When AlSiTaO6 in P4_2nm is calculated with MACE-MPA-0 (machine-learned potential), the second-order elastic constant C44 is 142.8 GPa, the ν_H is 0.245, the longitudinal acoustic velocity (polycrystalline average) is 8.073 km s⁻¹, the v_t (polycrystal) is 4.694 km s⁻¹ and the elastic Debye temperature θ_D is 728.1 K.
We ran MACE-MPA-0 (machine-learned potential) on Y4AuHg in P4/mmm (lattice fixed to that of Y4AuZn) and found that its second-order elastic constant C44 is 34.23 GPa, its ν_H is 0.328, its longitudinal acoustic velocity (polycrystalline average) is 3.418 km s⁻¹, its v_t (polycrystal) is 1.728 km s⁻¹ and its elastic Debye temperature θ_D is 192.4 K.
When Fe3NiSi4 in R3 is calculated with AM05, the net spin moment is 0.25 μB/atom.
We ran r²SCAN on monoclinic NbTe2 in C2/m (-0.5% biaxial strain in the (100) plane) and found that its volume per atom is 27.4 Å³ per atom. Experimentally, unstrained NbTe2 (C2/m) has a volume of 26.20 Å³/atom (diffraction).
We ran SevenNet-0 (machine-learned potential) on UNi2 in Cmcm and found that its enthalpy of formation is -0.20 eV per atom. In the lab, UNi2 (P63/mmc) shows a formation enthalpy of -113.7 kJ/mol (295 K, solution calorimetry in liquid aluminium).
We ran PET-MAD-S 1.6 (machine-learned potential) on BaAg2AlSe4 in I-42m and found that its volume per atom is 26.1 Å³ per atom.
When Ti6Ga2C in P4/mmm is calculated with PET-OMat-S (machine-learned potential), the second-order elastic constant C44 is 74.83 GPa, the ν_H is 0.276, the longitudinal acoustic velocity (polycrystalline average) is 6.386 km s⁻¹, the v_t (polycrystal) is 3.555 km s⁻¹ and the elastic Debye temperature θ_D is 475.2 K.
We ran GGA-PBEsol on MoCu5 in P-62m (lattice fixed to that of MoNi5) and found that its DOS within ~0.2 eV of E_F is 0.424 states/eV per atom.
When Zr2Sn3S2Se8 in P3m1 is calculated with rev-vdW-DF2, the volume per atom is 25.3 Å³ per atom.
We ran MACE-MPA-0 (machine-learned potential) on Y4SnSbS2 in P2/m (biaxially strained by -0.8% in the (010) plane) and found that its volume per atom is 25.3 Å³ per atom.
When barium iron tantalate (Ba2FeTaO6) in P4/mmm (ordered, space group P4/mmm, 67% unlike pairs) is calculated with PET-OMat-S (machine-learned potential) (remark: not the ground state), the elastic Debye temperature θ_D is 469.6 K.
We ran OFR2 on Pt2Pd3 in I4/mmm and found that its volume per atom is 14.8 Å³ per atom.